Computed values

With DFT-r2SCAN, we obtain for MgZr3Au2NiAl2 in Amm2 a volume of 18.1 Å³ per atom.
Calculations on Ga2SbB2P5 in Cm with DFT-PBEsol yield a volume of 18.9 Å³ per atom.
Calculations on LiAg4F5 in I4/m with r2SCANh yield a volume of 12.9 Å³ per atom.
With PET-OMAD-S (machine-learned potential), we obtain for Pt3Pd5 in R-3m a volume of 14.7 Å³ per atom.
Calculations on Sc2CuGa in P4/mmm with PET-OMAD-S (machine-learned potential) yield a volume of 17.5 Å³ per atom.
In the lab, BiO2 (C2/c) shows a volume of 13.98 Å³/atom (diffraction). Calculations on BiO2 in C2/c with PET-MAD-S 1.6 (machine-learned potential) yield a volume of 14.2 Å³ per atom.
Calculations on Li2CdGeSe2Te2 in Fmm2 (+2% biaxial strain in the (010) plane) with DFT-HSE06 yield a volume of 28.5 Å³ per atom.
When BaO2 (I4/mmm) is measured, the volume is 16.33 Å³/atom (diffraction). With DFT-PBEsol, we obtain for BaO2 in Cmcm a volume of 19.8 Å³ per atom.
Experimentally, LiZnP (F-43m) at ambient pressure has a volume of 16.08 Å³/atom (diffraction). Calculations on LiZnP in F-43m (at 6 GPa) with rSCAN yield a volume of 14.4 Å³ per atom.
With OFR2, we obtain for Pt10InGa in C2/m a volume of 15.3 Å³ per atom.
With rVV10, we obtain for BiSbSe2Te in P2_1/m (at 2 GPa) a volume of 29.7 Å³ per atom.
With r2SCAN+D4, we obtain for Na4HClBr2 in P2/m a volume of 22.5 Å³ per atom.
With DFT-HSE06, we obtain for ZnIn2Te2Se2 in C2 a volume of 31.2 Å³ per atom.
Calculations on ScNi2Ge2 in I4/mmm with DFT-PBEsol yield a volume of 14.7 Å³ per atom.
Calculations on RbHI2 in C2/c with r2SCAN+rVV10 yield a volume of 40.5 Å³ per atom.
Calculations on InB3P2Sb2 in C2 with DFT-PBEsol yield a volume of 17.4 Å³ per atom.
Calculations on Ga5AlP4As2 in P3m1 (+2% uniaxial strain along [11-20]) with DFT-HSE06 yield a volume of 21.8 Å³ per atom.
With HSE06+D3(BJ), we obtain for Ti3Te5Se in P31m a volume of 23.9 Å³ per atom.
With PET-OMat-S (machine-learned potential), we obtain for SrMgO2 in R-3m a volume of 13.5 Å³ per atom.
Calculations on LiLuC in F-43m with DFT-r2SCAN yield a volume of 14.1 Å³ per atom.
With DFT-PBEsol, we obtain for CaIr2As2 in I4/mmm a volume of 18.7 Å³ per atom.
With DFT-r2SCAN, we obtain for AlBNP in Pmc2_1 a volume of 11.6 Å³ per atom.
With DFT-PBEsol, we obtain for Ag4C2S5O in P1 a volume of 19.5 Å³ per atom.
With DFT-r2SCAN, we obtain for Ba2Ag in I4/mcm a volume of 43.9 Å³ per atom.